crystal	symmetry	method	mean atomic volume [Å3/atom]	lab value
VBiO<sub>4</sub>	P-4m2, No. 115	GGA-PBE	12.4	VBiO4 (Pbcn): volume 13.44 Å³/atom (diffraction)